DFT results

orthorhombic La2Mg2In3 (Cmcm) / r²SCAN / electrons per atom (filled shells, In 5p) 2.7 / band centre from the Fermi level (filled shells, In 5p) -1.62 eV
monoclinic Y2AuSi2 (C2/m) / r²SCAN / mean Bader charge (Y) 1.60 e / mean Bader charge (Au) -1.38 e / mean Bader charge (Si) -0.91 e
tetragonal RhPdPtSb (P4/nmm), 121Sb Mössbauer resonance / r²SCAN / isomer shift against InSb (Sb) 2.59 mm/s / quadrupole coupling (Sb) 0.25 mm/s / field gradient Vzz (Sb) -0.58 ×10²¹ V/m² / field gradient's asymmetry (Sb) 0.00
KMnSnCl5 (C2/c) / r²SCAN+U+rVV10 / mean Bader basin volume (K) 22.8 Å³ / mean Bader basin volume (Mn) 14.3 Å³ / mean Bader basin volume (Sn) 22.4 Å³ / mean Bader basin volume (Cl) 35.7 Å³
Ni2VTe3 (P21/m) / r²SCAN+rVV10 / volume 22 Å³/atom
trigonal LuAgSe2 (P-3m1) / r²SCAN / formation energy -1.4 eV/atom
Sc6SbAs2S3 (C2/m) / r²SCAN / permittivity at 633 nm (ε1) 4.8 / permittivity at 633 nm (ε2) 7.4
tetragonal Cu2NiAsS4 (I-42m) / r²SCAN / formation energy -0.3 eV/atom
full-Heusler Sr2AuBi / r²SCAN+rVV10 / gap slope with pressure -32.5 meV/GPa / calculated gap slope with log volume 1.33 eV / calculated least direct gap slope with log volume -0.82 eV / hydrostatic bulk modulus 40.9 GPa
SrIrAl4 (Pmma) / r²SCAN / electrons per atom (filled shells, Ir 5d) 8.3 / band centre from the Fermi level (filled shells, Ir 5d) -3.42 eV / electrons per atom (filled shells, Al 3p) 2.3 / band centre from the Fermi level (filled shells, Al 3p) -3.12 eV
tetragonal LaY2Al (P4/mmm) / r²SCAN / interband ε2 (0.5 eV) 37 / interband ε2 (0.75 eV) 33 / interband ε2 (1 eV) 33 / interband ε2 (1.25 eV) 32 / interband ε2 (1.5 eV) 30 / interband ε2 (2 eV) 20
cubic La3GaN (Pm-3m) / r²SCAN+rVV10 / field gradient Vzz (La) -28.4 ×10²¹ V/m² / field gradient's asymmetry (La) 0.00 / quadrupole coupling size (La) 142 MHz / highest NQR line (La) 30.3 MHz / field gradient Vzz (Ga) 0.00 ×10²¹ V/m² / field gradient Vzz (N) 0.00 ×10²¹ V/m²
tetragonal Fe2IrPt (P4/mmm) / r²SCAN+SOC / magnetic anisotropy constant -12.7 MJ/m³ / magnetic anisotropy energy -2.2 meV per magnetic atom
cubic TiNiPtGa (F-43m) / r²SCAN / mean Bader basin volume (Ti) 9.2 Å³ / mean Bader basin volume (Ni) 13.2 Å³ / mean Bader basin volume (Pt) 20.9 Å³ / mean Bader basin volume (Ga) 12.4 Å³
rhombohedral Ni2HfGeO6 (R3) / r²SCAN+U / formation energy -2.2 eV/atom
orthorhombic La4O3Br4 (Pmm2) / r²SCAN / mean electron effective mass 1.60 m_e
orthorhombic V3WIr4 (Pmmm) / r²SCAN / net magnetic moment 0.0 μB/atom
monoclinic TlAgMnCl4 (P2_1/m) / r²SCAN+U+rVV10 / net magnetic moment 0.0 μB/atom
monoclinic Ba2PtBi2 (C2/m) / r²SCAN+rVV10 / bulk modulus 40 GPa
MnGa2Se4 (I-42m) / HSE06 / calculated least direct gap 1.97 eV; vs experimental value: MnGa2Se4 (I-4): band gap 2.5 eV (single crystal, 298 K, optical absorption edge)
orthorhombic C10H13Br2N (Fdd2) / HSE06 / calculated band gap 4.1 eV
monoclinic AuPu(PO4)2 (C2/m) / r²SCAN / states at Fermi level with spin-orbit coupling 0.31 per eV per atom
orthorhombic Pd3Ag2Sn (Cmmm) / r²SCAN / electrons per atom (filled shells, Pd 4d) 9.4 / band centre from the Fermi level (filled shells, Pd 4d) -2.79 eV / electrons per atom (filled shells, Ag 4d) 9.8 / band centre from the Fermi level (filled shells, Ag 4d) -4.61 eV / electrons per atom (filled shells, Sn 5s) 1.4 / band centre from the Fermi level (filled shells, Sn 5s) -7.95 eV
rhombohedral Y8SbTe4Se3 (R-3m) / r²SCAN+rVV10 / interband ε2 (3 eV) 4.2 / interband ε2 (5 eV) 8.1
orthorhombic K3Ag2F7 (Ccce) / r²SCAN / interband ε2 (0.5 eV) 9.7 / interband ε2 (0.75 eV) 12 / interband ε2 (1 eV) 9.6 / interband ε2 (1.25 eV) 2.8 / interband ε2 (1.5 eV) 0.91 / interband ε2 (2 eV) 0.37
orthorhombic Nb6CrRu5 (Cmmm), 99Ru Mössbauer resonance / r²SCAN / mean isomer shift against Ru metal 0.04 mm/s
orthorhombic Li2CoGaF8 (Cmmm) / r²SCAN+U / hole mass (along a) 6.4 m_e / hole mass (along b) 41 m_e / hole mass (along c) 42 m_e
monoclinic Sc2Fe17C2 (C2/m) / r²SCAN / nearest neighbours (Fe–C) 1.87 Å / nearest neighbours (Fe–Fe) 2.41 Å / nearest neighbours (Sc–C) 2.44 Å
tetragonal V4Fe4Ir5 (I4/m) / r²SCAN / states at the Fermi level 0.81 per eV per atom
TlCuHfSe3 (Cmcm) / r²SCAN / electron mass (along a) 0.24 m_e / electron mass (along c) 2.7 m_e / electron mass (along b) 4.3 m_e
ScCuAuIn (F-43m), 197Au Mössbauer spectrum / r²SCAN / quadrupole splitting (Au) 0.00 mm/s
cubic Ti3Te (Pm-3m) / r²SCAN (remark: metallic, and in good metals electrons carry most of the heat) / bulk over shear modulus 3.27 / longitudinal sound speed 4.96 km/s / transverse sound speed 2.31 km/s / mean sound speed 2.60 km/s / Debye temperature 297 K / minimum lattice thermal conductivity 0.78 W/(m K)